DFT results

When Sn₄Cu₃O₁₂ in No. 204 is calculated with HSE06, the highest spin moment of any atom is 0.351 μB.
We ran r2SCAN on cubic perovskite lanthanum chromium oxide (remark: not the ground state) and found that its density is 6.769 g/cm^3, its mean nearest-neighbour (NN) spacing is 2.103 Å, its lattice constant a is 3.884 Å and its mean bond length between the Cr site and its 6 nearest neighbours is 1.942 Å. In the lab, LaCrO3 (Pm-3m) shows a = 3.9 Å (diffraction). In the lab, LaCrO3 (perovskite, Pnma) shows a density of 6.74 g/cm³.